DFT results

Fe(IO₃)₃ [No. 173] by r2SCAN+U → largest atomic moment 4.03 μB, magnetisation 0.00 T, lead of parallel spins over the best other order -6 meV per magnetic atom; vs experimental value: ordered moment 4.08 μB (for Fe, 1.6 K, neutron powder diffraction)